Computed values

1. hexagonal Na3Sb (No. 194): PET-OMAD-S (machine-learned potential) volume 28.9 Å³ per atom [observed: volume = 29.48 Å³/atom (diffraction)]
2. body-centered cubic Mo, at a pressure of 5 GPa: PBE volume 15.5 Å³ per atom [observed: Mo (Im-3m) at ambient pressure: volume = 15.59 Å³/atom (diffraction)]
3. ZrMoN2 (P-6m2): LDA volume 10.5 Å³ per atom
4. La-Mg compound LaMg2 (No. 227): PET-OMAD-S (machine-learned potential) volume 27.3 Å³ per atom [observed: volume = 28.49 Å³/atom (295 K, diffraction)]